Calculated properties

Compound, Space group, Case, Method, Remark, Result, lab value
C3H5As3O8, Cmc21, -, rVV10, -, hole effective mass m_h* harmonically averaged over directions 1.962 m_e, -
HgAsP, R3m, -, OFR2, -, hole effective mass m_h* harmonically averaged over directions 0.272 m_e, -
SnCa4GeTe6, C2/m, -, DFT (PBEsol), -, hole effective mass m_h* harmonically averaged over directions 0.318 m_e, -
BiO2, C2/c, +1.5% biaxial strain in the (100) plane, DFT (PBEsol), -, hole effective mass m_h* harmonically averaged over directions 1.807 m_e; E_strained − E_unstrained 2.946 meV per atom; average of the two in-plane principal stresses (tension taken as positive) 2.511 GPa, -
BiInKCs, R3m, -, DFT (PBEsol), -, hole effective mass m_h* harmonically averaged over directions 0.630 m_e; G_Hill 4.90 GPa; E_Hill 12.69 GPa; elastic modulus C11 15.83 GPa; elastic modulus C12 9.62 GPa, -
Bi2O2Se, I4/mmm, -, LAK, -, hole effective mass m_h* harmonically averaged over directions 0.566 m_e, "hole mass = 0.3 m_e (single crystal, transverse, ARPES)"
Nb2SrO6, P-31m, "biaxial ε_∥ = -0.8%, (0001) plane", r2SCAN meta-GGA, doubtful, hole effective mass m_h* harmonically averaged over directions 3.796 m_e, -
SnSiO4, R3m, -, OFR2, -, hole effective mass m_h* harmonically averaged over directions 3.032 m_e, -